First-principles data

formula; space group; system; lab value; method; remark; result
monoclinic YTaO4; P21, monoclinic; biaxially strained by -1% in the (001) plane; unstrained YTaO4 (phase not stated): density 7.5 g/cm³ (Nb-activated phosphor); DFT-PBEsol; -; "unit-cell parameter a 5.083 Å; lattice constant b 5.128 Å; lattice constant c 5.383 Å; density 7.963 g/cm³; average nearest-neighbour interatomic distance 2.032 Å; shortest bond length from Ta to its first coordination sphere 1.959 Å"
Hf10FeSb5; I422; -; -; DFT-PBE; -; "unit-cell parameter a 11.01 Å; lattice constant c 5.550 Å"
tetragonal MgAl2S2Se2; I41md, tetragonal; -; -; DFT-PBEsol; -; "unit-cell parameter a 7.372 Å; lattice constant c 10.48 Å; density 3.503 g/cm³; average nearest-neighbour interatomic distance 2.462 Å; shortest bond length from Mg to its first coordination sphere 2.424 Å; longest Mg–neighbour distance in the first coordination sphere 2.528 Å"
orthorhombic MnCo2Au; Pmm2, orthorhombic; -; -; DFT-PBE; -; "unit-cell parameter a 3.000 Å; lattice constant b 3.067 Å; lattice constant c 5.868 Å; density 11.37 g/cm³; average nearest-neighbour interatomic distance 2.519 Å"
FeCr2S2Se2; C2/m; -0.8% biaxial strain in the (001) plane; -; DFT-PBE; -; "unit-cell parameter a 12.56 Å; lattice constant b 3.464 Å; lattice constant c 6.206 Å; density 5.264 g/cm³; average nearest-neighbour interatomic distance 2.430 Å; shortest bond length from Se to its first coordination sphere 2.468 Å"
AlB5N4P2; Amm2; at 4.5 GPa; -; PBE+D3(BJ); -; "unit-cell parameter a 5.936 Å; lattice constant b 2.795 Å; lattice constant c 14.99 Å; density 2.658 g/cm³; average nearest-neighbour interatomic distance 1.561 Å; ⟨d⟩ from the Al site to its 3 NNs 1.837 Å"
orthorhombic SnSb; Pmna, orthorhombic; biaxially strained by -2% in the (001) plane; unstrained SnSb (phase not stated): density 6.94 g/cm³; DFT-PBEsol; -; "unit-cell parameter a 5.881 Å; lattice constant b 11.52 Å; lattice constant c 3.198 Å; density 7.370 g/cm³; average nearest-neighbour interatomic distance 3.001 Å; shortest bond length from Sn to its first coordination sphere 2.980 Å"
orthorhombic ordered Ga0.5Al0.5N; Pmn21, orthorhombic; -; -; DFT-PBEsol; -; "unit-cell parameter a 3.146 Å; lattice constant b 5.447 Å; lattice constant c 5.093 Å; density 4.745 g/cm³; average nearest-neighbour interatomic distance 1.902 Å"
GeSi2O6; C222; +0.5% uniaxial strain along [001]; -; DFT-r2SCAN; -; "unit-cell parameter a 5.110 Å; lattice constant b 9.002 Å; lattice constant c 5.686 Å; density 2.854 g/cm³; average nearest-neighbour interatomic distance 1.623 Å; shortest bond length from Ge to its first coordination sphere 1.727 Å"
cubic KI; Fm-3m, cubic; P = 2 GPa; "KI (Fm-3m) at ambient pressure: density 3.13 g/cm³ (theoretical density); KI (rock-salt, Fm-3m) at ambient pressure: a = 7.07 Å (298 K)"; DFT-r2SCAN; -; "unit-cell parameter a 6.818 Å; density 3.479 g/cm³; average nearest-neighbour interatomic distance 3.409 Å; shortest bond length from K to its first coordination sphere 3.409 Å; longest K–neighbour distance in the first coordination sphere 3.409 Å; change in cell volume -11.27 %"
tetragonal CuIn2; I4/mmm, tetragonal; -; -; DFT-PBE; -; "unit-cell parameter a 3.183 Å; lattice constant c 12.51 Å; density 7.677 g/cm³; average nearest-neighbour interatomic distance 2.873 Å"
AlN; -; two-dimensional (2D) nanosheet; -; DFT-PBE; -; "unit-cell parameter a 3.126 Å; average nearest-neighbour interatomic distance 1.805 Å; thickness between the outermost atoms 0.000 Å"
monoclinic NbTi3O8; P2/m, monoclinic; -; -; DFT-PBE; -; "unit-cell parameter a 4.707 Å; lattice constant b 2.983 Å; lattice constant c 9.419 Å; density 4.577 g/cm³; average nearest-neighbour interatomic distance 1.984 Å; lattice parameter β (conventional cell) 90.57 °"
RuCoNiSi6; P3m1; +1% uniaxial strain along [1-100]; -; DFT-PBEsol; -; "unit-cell parameter a 3.846 Å; lattice constant c 9.497 Å; density 5.325 g/cm³; average nearest-neighbour interatomic distance 2.316 Å; shortest bond length from Co to its first coordination sphere 2.257 Å; longest Co–neighbour distance in the first coordination sphere 2.355 Å"
wurtzite CdS; -; -; a = 4.135 Å (300 K), density 4.82 g/cm³ (greenockite, hexagonal); DFT-PBE; -; "unit-cell parameter a 4.197 Å; lattice constant c 6.830 Å; density 4.606 g/cm³; average nearest-neighbour interatomic distance 2.565 Å; shortest bond length from Cd to its first coordination sphere 2.565 Å; longest Cd–neighbour distance in the first coordination sphere 2.572 Å"
TaNbP2; Imm2; -; -; DFT-PBEsol; -; "unit-cell parameter a 3.307 Å; lattice constant b 3.321 Å; lattice constant c 11.29 Å; density 8.992 g/cm³; average nearest-neighbour interatomic distance 2.513 Å; shortest bond length from P to its first coordination sphere 2.513 Å"
orthorhombic PbBiFeTiO6; Imm2, orthorhombic; biaxially strained by +2% in the (001) plane; -; DFT-r2SCAN; -; "unit-cell parameter a 5.494 Å; lattice constant b 5.505 Å; lattice constant c 8.822 Å; density 7.666 g/cm³; average nearest-neighbour interatomic distance 1.991 Å; shortest bond length from Bi to its first coordination sphere 2.281 Å"
tetragonal MgGd2Ni2; P4/mbm, tetragonal; -; a = 7.438, c = 3.753 Å (single crystal, single-crystal X-ray diffraction); PBE+U; -; "unit-cell parameter a 7.396 Å; lattice constant c 3.804 Å"
NaLiSi2; Imm2; at 3 GPa; -; DFT-PBE; -; "unit-cell parameter a 4.375 Å; lattice constant b 6.856 Å; lattice constant c 6.009 Å; density 1.587 g/cm³; average nearest-neighbour interatomic distance 2.468 Å; shortest bond length from Na to its first coordination sphere 2.749 Å"
rhombohedral Re6Pb2MnO18; R-3m, rhombohedral; -; -; PBE+U; -; "unit-cell parameter a 10.60 Å; lattice constant c 11.30 Å"
trigonal PtNiTe2; P-3m1, trigonal; [1-100] axis strained uniaxially by -0.75%; -; DFT-PBE; -; "unit-cell parameter a 4.144 Å; lattice constant c 5.429 Å; density 10.40 g/cm³; average nearest-neighbour interatomic distance 2.699 Å; shortest bond length from Te to its first coordination sphere 2.693 Å; longest Te–neighbour distance in the first coordination sphere 2.805 Å"
Be2NiZnAl2; Pm; -; -; DFT-PBE; -; "unit-cell parameter a 5.601 Å; lattice constant b 4.865 Å; lattice constant c 6.415 Å; density 4.084 g/cm³; average nearest-neighbour interatomic distance 2.281 Å; lattice parameter β (conventional cell) 114.2 °"
cubic Ti4Co7Ge6; Im-3m, cubic; P = 6 GPa; -; DFT-PBE; -; "unit-cell parameter a 7.577 Å; density 7.940 g/cm³; average nearest-neighbour interatomic distance 2.440 Å; shortest bond length from Co to its first coordination sphere 2.363 Å; longest Co–neighbour distance in the first coordination sphere 2.370 Å; change in cell volume -3.150 %"
orthorhombic TiFe3Co2; Cmmm, orthorhombic; biaxially strained by -1% in the (010) plane; -; DFT-PBE; doubtful; "unit-cell parameter a 3.964 Å; lattice constant b 12.26 Å; lattice constant c 2.921 Å; density 7.793 g/cm³; average nearest-neighbour interatomic distance 2.459 Å; shortest bond length from Co to its first coordination sphere 2.458 Å"
coesite (SiO2); -; biaxially strained by -1.5% in the (001) plane; "SiO2 (C2/c): a = 7.146, b = 12.392, c = 7.178 Å (single crystal, single-crystal X-ray diffraction, on the paper's own axes); unstrained SiO2 (α tridymite, C2/c): density 2270 kg/m³, or 2.27 g/cm³"; DFT-PBEsol; -; "unit-cell parameter a 7.069 Å; lattice constant b 12.25 Å; lattice constant c 7.174 Å; density 2.937 g/cm³; average nearest-neighbour interatomic distance 1.613 Å; shortest bond length from O to its first coordination sphere 1.596 Å"
monoclinic Ca3Mn4BiO12; Pm, monoclinic; -; -; PBE+U; -; "unit-cell parameter a 5.387 Å; lattice constant b 7.606 Å; lattice constant c 5.496 Å; lattice parameter β (conventional cell) 90.40 °"
MgZnTe2; P-4m2; +2.4% biaxial strain in the (110) plane; -; DFT-PBE; -; "unit-cell parameter a 4.461 Å; lattice constant c 6.543 Å; density 4.404 g/cm³; average nearest-neighbour interatomic distance 2.740 Å; shortest bond length from Mg to its first coordination sphere 2.821 Å; longest Mg–neighbour distance in the first coordination sphere 2.821 Å"
tetragonal RuNiCuAl; P4mm, tetragonal; -; -; DFT-PBEsol; -; "unit-cell parameter a 2.915 Å; lattice constant c 5.665 Å; density 8.632 g/cm³; average nearest-neighbour interatomic distance 2.473 Å; shortest bond length from Ru to its first coordination sphere 2.542 Å; longest Ru–neighbour distance in the first coordination sphere 2.915 Å"
CdSnO3; C2/m; -; CdSnO3 (perovskite type, Pnma): density 7.615 g/cm³ (X-ray cell volume); DFT-PBEsol; -; "unit-cell parameter a 13.94 Å; lattice constant b 3.290 Å; lattice constant c 6.316 Å; density 6.638 g/cm³; average nearest-neighbour interatomic distance 2.050 Å; lattice parameter β (conventional cell) 105.3 °"
orthorhombic Al4PAs2Sb; Pmm2, orthorhombic; [001] axis strained uniaxially by -0.5%; -; DFT-PBEsol; -; "unit-cell parameter a 4.074 Å; lattice constant b 4.076 Å; lattice constant c 11.42 Å; density 3.596 g/cm³; average nearest-neighbour interatomic distance 2.465 Å; shortest bond length from Al to its first coordination sphere 2.410 Å"
cubic SrHg; Pm-3m, cubic; -; a = 3.922 Å (cubic); DFT-PBE; -; "unit-cell parameter a 4.019 Å; density 7.370 g/cm³; average nearest-neighbour interatomic distance 3.481 Å"
tetragonal Mg2PdZn; P4/mmm, tetragonal; -; -; DFT-PBEsol; -; "unit-cell parameter a 3.209 Å; lattice constant c 6.335 Å; density 5.611 g/cm³; average nearest-neighbour interatomic distance 2.744 Å; shortest bond length from Pd to its first coordination sphere 2.719 Å; longest Pd–neighbour distance in the first coordination sphere 2.719 Å"